crystal; symmetry; method; V/N [A^3/atom]; experiment
K3(O2)I; #123; HSEsol; 26.6; -
Y3RhO; I4/mcm; r2SCAN meta-GGA; 20.2; -
AcSb2S; #63; r2SCAN+D4; 29.6; -
SrAcGaTiO6; #216; PBE0; 12.0; -
NiGa12O19; P1; r2SCAN meta-GGA; 10.5; -
mercury gallium telluride (HgGa2Te2); #187; r2SCAN meta-GGA; 33.0; -
TiPoO4; #15; r2SCANh; 11.7; -
cesium silver niobium selenide (Cs2AgNbSe4); #70; r2SCAN+rVV10; 34.5; volume = 34.89 Å³/atom (diffraction)
Be3PoTe2; #36; r2SCAN+rVV10; 23.3; -
Cu3SiSe3; R-3; r2SCANh; 21.0; -
SiS2F12; #147; r2SCAN+rVV10; 13.5; -
CsLaSiO4; #14; r2SCAN meta-GGA; 16.0; -
Y2Bi12O14(TeO3)4Te2S; #42; r2SCAN+rVV10; 17.1; -
AlSbSiB3N3Te; #143; r2SCAN+rVV10; 18.9; -
GeSe2; #88; HSE06+D3; 27.2; -
La2MgSiO6; #148; DFT (PBEsol); 10.9; -
Cs-In-Bi compound Cs2InBi; #110; r2SCAN+rVV10; 46.4; -
ruthenium zinc silicide (Ru4ZnSi3); #115; r2SCAN meta-GGA; 12.5; -
BiCu2O2(AsO4); #62; r2SCAN+U; 12.7; -
ordered Ga0.5Al0.5BO3; #148; r2SCAN meta-GGA; 8.2; -
mercury rhenium oxide (Hg2ReO5); #2; r2SCAN meta-GGA; 19.2; -
calcium scandium selenide (CaSc2Se4); #10; r2SCAN+rVV10; 25.1; -
Cs2ScP2O6ClF2; #164; r2SCAN meta-GGA; 18.9; -
sodium barium molybdenum oxide (Na2BaMo2O8); #15; r2SCAN meta-GGA; 19.1; -
TiV2O4; Fd-3m; r2SCAN+U; 11.1; -
AlN; P63mc; r2SCAN meta-GGA; 15.4; -
copper gallium chloride (CuGaCl4); #112; r2SCAN+U+rVV10; 23.8; volume = 24.90 Å³/atom (288 K, diffraction)
AgIn3Sb2Te2; P-4m2; r2SCAN+rVV10; 34.1; -
CoSnTa2O8; Cmcm; r2SCAN+U; 11.7; -
Ni10Si2AsO16; #166; r2SCAN meta-GGA; 9.5; -
Ti-Nb-W-Zn compound Ti2Nb2W2Zn; #107; DFT-LDA; 15.6; -
Li-Cu-Al compound Li16Cu5Al11; #115; r2SCAN meta-GGA; 14.4; -